{"formula": "orthorhombic ordered Sn0.5Ge0.5Se", "sg": "Pmn21, No. 31", "case": "(010) in-plane biaxial strain of -0.8%", "xc": "rev-vdW-DF2", "remark": "doubtful: the gap is so narrow that the bands may be inverted", "electron band mass [mₑ]": 0.22}
{"formula": "orthorhombic InAgO", "sg": "Cmme, No. 67", "xc": "revPBE+D3", "calculated Eg [eV]": 0.0}
{"formula": "tetragonal Ta3Ge5", "sg": "P4/mmm, No. 123", "xc": "PET-OMAD-S (machine-learned potential)", "ΔHf [eV per atom]": 0.1}
{"formula": "tetragonal BiScO3", "sg": "I4/mcm, No. 140", "xc": "PBEsol", "remark": "doubtful: it includes the strain energy of another functional's geometry", "ΔHf [eV per atom]": -2.4}
{"formula": "trigonal ordered Sn0.5Si0.5C", "sg": "P3m1, No. 156", "case": "(0001) in-plane biaxial strain of -1.2%", "xc": "PBE", "calculated minimum direct energy gap [eV]": 1.495}
{"formula": "hexagonal ZrN", "sg": "P63/mmc, No. 194", "xc": "PBE", "electronic DOS in a window of about ±0.2 eV centered on the Fermi energy [states/eV per atom]": 0.264}
{"formula": "CoAgZn2", "sg": "P4/mmm", "case": "+1% biaxial strain in the (001) plane, other dimensions held", "xc": "PBEsol", "remark": "doubtful", "electronic DOS in a window of about ±0.2 eV centered on the Fermi energy [states/eV per atom]": 0.506}
{"formula": "CoNiSi2", "sg": "P21", "xc": "PBEsol", "electronic DOS in a window of about ±0.2 eV centered on the Fermi energy [states/eV per atom]": 0.402}
{"formula": "tetragonal CoNi2GeAl2", "sg": "P4mm, No. 99", "case": "+1.2% uniaxial strain parallel to [110]", "xc": "PBE", "mean ε_trans [%]": -0.388}
{"formula": "tetragonal ordered Ba0.5Ca0.5TiO3", "sg": "P4/mmm, No. 123", "xc": "CHGNet 0.3.0+D3(BJ) (machine-learned potential)", "cell volume per atom [Å^3/atom]": 12}
{"formula": "C54-TiSi2", "xc": "r²SCAN", "cell volume per atom [Å^3/atom]": 14, "experiment": "volume = 14.14 Å³/atom (diffraction)"}
{"formula": "TiN", "xc": "PBEsol", "electronic DOS in a window of about ±0.2 eV centered on the Fermi energy [states/eV per atom]": 0.401, "average electron speed at the Fermi level [10⁵ m/s]": 7.377, "Voigt–Reuss–Hill shear modulus [GPa]": 197.3, "Hill-averaged Young's modulus [GPa]": 485.9, "elastic stiffness c11 [GPa]": 640.4, "elastic stiffness c12 [GPa]": 131.5, "experiment": "shear modulus = 192 GPa (cubic), Young's modulus = 343 GPa, C11 = 625 GPa (cubic), C12 = 165 GPa (cubic)"}
{"formula": "tetragonal ordered SnSe0.25S0.25Te0.5", "sg": "P4/mmm, No. 123", "xc": "PET-OMat-S (machine-learned potential)", "lowest optical-branch frequency at the BZ center (negative for an imaginary mode) [cm⁻¹]": -116.6}
{"formula": "TiO2-II", "sg": "Pbcn, No. 60", "case": "+0.8% uniaxial strain parallel to [001]", "xc": "PBE", "largest Ti–ligand distance in the first coordination shell [Å]": 2.120, "mean ε_trans [%]": -0.262}
{"formula": "rhombohedral ordered ZnSe0.5Te0.5", "sg": "R3m, No. 160", "case": "(0001) in-plane biaxial strain of -2.4%", "xc": "PET-MAD-S 1.6 (machine-learned potential)", "cell volume per atom [Å^3/atom]": 25}
{"formula": "monoclinic AgGaSeTe", "sg": "Cc, No. 9", "case": "(001) in-plane biaxial strain of +1.2%", "xc": "PBEsol", "calculated minimum direct energy gap [eV]": 0.200}
{"formula": "monoclinic CuCrHfSe4", "sg": "P2/m, No. 10", "xc": "PBEsol", "shortest Cu–neighbor distance in the first coordination shell [Å]": 2.476, "largest Cu–ligand distance in the first coordination shell [Å]": 2.640}
{"formula": "orthorhombic TaMoCN", "sg": "Pmm2, No. 25", "xc": "PBE", "electronic DOS in a window of about ±0.2 eV centered on the Fermi energy [states/eV per atom]": 0.116}
{"formula": "rhombohedral TaAsCl", "sg": "R3m, No. 160", "case": "2 GPa", "xc": "LDA", "electronic DOS in a window of about ±0.2 eV centered on the Fermi energy [states/eV per atom]": 0.470}
{"formula": "monoclinic Li3V3NbO8", "sg": "C2/m, No. 12", "case": "(001) in-plane biaxial strain of -1.5%", "xc": "PET-OMat-S (machine-learned potential)", "strain energy Es [meV/atom]": 3.772, "mean in-plane stress σ∥ (positive = tensile) [GPa]": -3.807}
{"formula": "tetragonal VO2", "sg": "I4/mmm, No. 139", "case": "spin-restricted", "xc": "TPSS", "electronic DOS in a window of about ±0.4 eV centered on the Fermi energy [states/eV per atom]": 0.641}
{"formula": "ScLuAl2Se6", "sg": "P21/c", "xc": "SCAN", "cell volume per atom [Å^3/atom]": 23}
{"formula": "tetragonal ordered PbS0.5Se0.5", "sg": "P4/mmm, No. 123", "case": "(001) in-plane biaxial strain of -2.4%", "xc": "PBE", "calculated Eg [eV]": 0.2, "experiment": "unstrained PbS0.5Se0.5 (alloy, Fm-3m): band gap = 0.33 eV (300 K)"}
{"formula": "rhombohedral ScZrH4", "sg": "R-3m, No. 166", "xc": "PET-MAD-S 1.6 (machine-learned potential)", "elastic stiffness c44 [GPa]": 56.60}
{"formula": "orthorhombic InGaAl4As6", "sg": "C222, No. 21", "xc": "PET-MAD-S 1.6+D3(BJ) (machine-learned potential)", "cell volume per atom [Å^3/atom]": 23}
{"formula": "rhombohedral ordered AlAs0.8Sb0.2", "sg": "R3m, No. 160", "case": "+1.6% uniaxial strain parallel to [0001]", "xc": "PBEsol", "harmonic mean of the directional hole effective masses [mₑ]": 0.262, "strain energy Es [meV/atom]": 2.193, "uniaxial stress σ (positive in tension) [GPa]": 1.858}
{"formula": "zincblende TaN", "sg": "F-43m, No. 216", "xc": "PBEsol", "electronic DOS in a window of about ±0.2 eV centered on the Fermi energy [states/eV per atom]": 0.593, "average electron speed at the Fermi level [10⁵ m/s]": 4.069}
{"formula": "orthorhombic CsO", "sg": "Immm, No. 71", "xc": "HSE06@PBE", "calculated minimum direct energy gap [eV]": 3.509}
{"formula": "SnSi6C7", "sg": "R3m", "xc": "PET-MAD-S 1.6+D3(BJ) (machine-learned potential)", "Voigt–Reuss–Hill shear modulus [GPa]": 154.8, "Hill-averaged Young's modulus [GPa]": 368.2, "elastic stiffness c11 [GPa]": 420.2, "elastic stiffness c12 [GPa]": 103.5, "elastic stiffness c13 [GPa]": 60.61, "elastic stiffness c33 [GPa]": 490.0}
{"formula": "tetragonal LiAu6Cd", "sg": "P4/mmm, No. 123", "case": "+3% [110]/[001] shear strain", "xc": "PBEsol", "mean nearest-neighbor separation [Å]": 2.808, "shortest Li–neighbor distance in the first coordination shell [Å]": 2.787, "largest Li–ligand distance in the first coordination shell [Å]": 2.870}
{"formula": "α-FeSO4", "sg": "Cmcm", "case": "no spin", "xc": "PBE", "cell volume per atom [Å^3/atom]": 10, "experiment": "FeSO4 (Pnma): volume = 11.81 Å³/atom (293 K, diffraction)"}
{"formula": "cubic ordered Hf0.75Ti0.25N", "sg": "Pm-3m, No. 221", "case": "(111) in-plane biaxial strain of +1%", "xc": "r²SCAN", "calculated Eg [eV]": 0.0}